Ba(BrO3)2 (C2/c): calculated and measured properties

### Volume
| source | value | notes |
|---|---|---|
| DFT (PBE) | 19.4 Å³/atom | calculated |
| PBE0 | 18.75 Å³/atom | calculated |
| DFT (PBEsol) | 17.84 Å³/atom | calculated |
| AM05 | 17.18 Å³/atom | calculated |
| DFT (r2SCAN) | 18.17 Å³/atom | calculated |
| MACE-MPA-0 (machine-learned potential) | 19.59 Å³/atom | calculated |
| r²SCAN+rVV10 | 17.22 Å³/atom | calculated |
| hybrid DFT (HSE06) | 18.83 Å³/atom | calculated |
| lab | 17.99 Å³/atom | diffraction |

### Formation energy
| source | value | notes |
|---|---|---|
| DFT (r2SCAN) | -0.749 eV/atom | calculated |
| hybrid DFT (HSE06) | -0.659 eV/atom | calculated |
| AM05 | -0.794 eV/atom | calculated |
| DFT (PBE) | -0.698 eV/atom | calculated |
| DFT (PBEsol) | -0.834 eV/atom | calculated |
| r²SCAN+rVV10 | -0.866 eV/atom | calculated |
| MACE-MPA-0 (machine-learned potential) | -0.936 eV/atom | calculated |
| lab | -752.7 kJ/mol, or -0.8668 eV/atom | formation enthalpy, compiled standard thermochemical table |